Computed values

Task: estimate the GFN1-xTB (tight binding) result for ordered Si₀.₅Ge₀.₅ [#53] (shear strain of +3% between the [100] and [010] directions) (remark: without LO-TO splitting).
Answer: maximum zone-center phonon frequency (no LO-TO splitting) 438 cm^-1
As measured, Si0.5Ge0.5 (diamond-type random alloy, Fd-3m) has a highest zone-centre phonon of 490 cm⁻¹ (film, 300 K, Raman scattering).

Q: What does PET-OMat-S (machine-learned potential) give for Ru₃Co₅ [#187] (remark: without LO-TO splitting)?
A: The maximum zone-center phonon frequency (no LO-TO splitting) is 265 cm^-1.

Q: What does PBEsol give for TiHfBaSrO₆ [#123] (remark: without LO-TO splitting)?
A: The maximum zone-center phonon frequency (no LO-TO splitting) is 799 cm^-1.

Q: What does MACE-MPA-0 (machine-learned potential) give for Bi₄KO₆I [#191] (remark: without LO-TO splitting)?
A: The maximum zone-center phonon frequency (no LO-TO splitting) is 583 cm^-1.

Q: What does LDA give for silver sulfide (Ag₂S) [#225] (remark: without LO-TO splitting)?
A: The maximum zone-center phonon frequency (no LO-TO splitting) is 86 cm^-1.

Task: estimate the PET-OMat-S (machine-learned potential) result for Hf₂YCsO₆ [#123] (remark: without LO-TO splitting).
Answer: maximum zone-center phonon frequency (no LO-TO splitting) 800 cm^-1

Task: estimate the PBE result for FeP [F-43m] (remark: without LO-TO splitting).
Answer: maximum zone-center phonon frequency (no LO-TO splitting) 446 cm^-1

Q: What does SevenNet-0 (machine-learned potential) give for CdZn₂CaO₄ [#6] (remark: without LO-TO splitting)?
A: The maximum zone-center phonon frequency (no LO-TO splitting) is 514 cm^-1.